Compound & Symmetry & Case & Theory & Remark & Result & experimental value \\
\hline
chalcopyrite CdSnP2 & I-42d & - & SCAN & - & lattice constant a 5.911 Å; lattice constant c 11.592 Å & a = 5.9, c = 11.518 Å (chalcopyrite, 298 K) \\
cubic thallous iodide & - & - & r2SCAN & - & calculated least direct gap 2.48 eV & TlI (Cmcm): band gap = 2.8 eV \\
brownmillerite Sr2Co2O5 & Ima2 & - & r2SCAN & - & volume 13.3 Å³/atom & volume = 13.36 Å³/atom (diffraction) \\
CuFeS2 & I-42d & - & HSEsol & - & lattice constant a 5.261 Å; lattice constant c 10.377 Å & a = 5.29, c = 10.422 Å (chalcopyrite, tetragonal, 300 K, powder neutron diffraction) \\
1T-titanium(IV) selenide & - & - & HSE06+D3 & the same as without the splitting, since it is a metal in HSE06+D3 & highest phonon at Γ with LO-TO splitting 339 cm⁻¹ & - \\
Zr2Ga & I4/mcm & - & HSE06 & - & magnetic moment 0.00 μB/atom & - \\
Heusler Co2FeSi & - & - & vdW-DF3-opt2 & - & formation energy -0.34 eV/atom & formation enthalpy = -154 kJ/mol (powder, 298 K, high-temperature direct synthesis calorimetry) \\
rutile-type ruthenium oxide & - & - & LAK & - & lattice constant a 4.558 Å; lattice constant c 3.151 Å & a = 4.49, c = 3.106 Å \\
c-boron nitride & - & at the r2SCAN geometry & r2SCAN with independent particles and G0W0's gap & - & electronic permittivity 3.99 & electronic permittivity = 4.5 \\
Eu2ZnGe2OS6 & P-421m & - & PBE & in its own antiferromagnetic order & magnetic moment 0.00 μB/atom & - \\
half-Heusler zirconium nickel stannide & F-43m & - & PET-OMATPES (a learned potential that was trained on r2SCAN), at its own relaxed structure and not DFT's & - & formation energy -0.75 eV/atom & - \\
PdCrO2 & R-3m & - & PBE+U & in its own antiferromagnetic order & magnetic moment 0.00 μB/atom & - \\
Lu5Si3 & P63/mcm & - & HSEsol & - & volume 22.0 Å³/atom & volume = 22.35 Å³/atom (diffraction) \\
Rb2CuVS4 & Fddd & cell and ions relaxed in r2SCAN+rVV10 & HSE06 & - & calculated band gap 2.33 eV & - \\
KCu3S2 & C2/m & - & HSEsol & - & formation energy -0.62 eV/atom & - \\
tetragonal titanium dodecaberyllide & - & - & HSE06 & - & isotropic shear modulus 148 GPa; isotropic Young's modulus 323 GPa; isotropic Poisson's ratio 0.0891; elastic constant C11 376 GPa; elastic constant C12 -3.2 GPa; elastic constant C13 25.6 GPa & shear modulus = 127 GPa (ceramic, ultrasonic velocity), Young's modulus = 282 GPa (D2b), Poisson's ratio = 0.099 (D2b) \\
rock-salt lithium bromide & Fm-3m & - & r2SCAN & - & bulk modulus 30 GPa & bulk modulus = 26.3 GPa (4.2 K) \\
cubic barium titanium oxide & - & - & r2SCAN+D3 & - & isotropic shear modulus 122 GPa; isotropic Young's modulus 301 GPa; isotropic Poisson's ratio 0.229; elastic constant C11 326 GPa; elastic constant C12 115 GPa; elastic constant C13 115 GPa & Young's modulus = 120 GPa (cubic, ceramic, above Tc), C11 = 214 GPa (cubic), C12 = 140 GPa (cubic); BaTiO3 (P4mm): Poisson's ratio = 0.31 (polycrystal); BaTiO3 (tetragonal, P4mm): shear modulus = 67 GPa (polycrystal, 293 K) \\
NaCl-type lanthanum monosulphide & - & - & r2SCAN & - & volume 25.5 Å³/atom & volume = 24.24 Å³/atom (diffraction) \\
PbF2 (lead difluoride) & Fm-3m & - & revPBE & - & static dielectric constant 51.5 & static permittivity = 29.3 (cubic) \\
CuHg(SeO3)2 & P21/c & at the r2SCAN geometry & LC-ωPBE & - & calculated least direct gap 9.10 eV & - \\
NdIr2 & Fd-3m & - & LAK & - & volume 19.3 Å³/atom & volume = 18.33 Å³/atom (diffraction) \\
Ag2GeS3 & Cmc21 & on the r2SCAN structure & B3LYP & - & calculated band gap 1.89 eV & band gap = 1.98 eV (optical absorption edge) \\
ErAG (ErAG) & - & - & optB86b-vdW & - & lattice constant a 11.981 Å & a = 11.993 Å (293 K, diffraction) \\
BaCuB2O5 & C2 & - & HSE06+D3 & - & calculated band gap 4.00 eV & - \\
CsSbS2 & P21/c & - & r2SCAN+rVV10 & - & lattice constant a 7.539 Å; lattice constant b 9.802 Å; lattice constant c 7.121 Å; cell angle β 102.32 degrees & a = 7.715, c = 7.059 Å (structure determination, on the paper's own axes) \\
D022 VPt3 & I4/mmm & - & LAK & - & volume 15.3 Å³/atom & volume = 14.58 Å³/atom (diffraction) \\
KClO4 & Pnma & - & r2SCAN0 & - & electronic permittivity 2.11 & - \\
Bi6Cu3S10I & Pnma & - & PBE+D3 & - & volume 23.2 Å³/atom & volume = 23.98 Å³/atom (296 K, diffraction) \\
half-Heusler GdPdBi & - & - & PBEsol & - & formation energy -0.97 eV/atom & - \\
KCN & Pmmn & - & r2SCANh & - & formation energy -0.37 eV/atom & KCN (Fm-3m): formation enthalpy = -113 kJ/mol (298 K) \\
Ba3MgSb2O9 & P63/mmc & - & revPBE & - & formation energy -2.10 eV/atom & - \\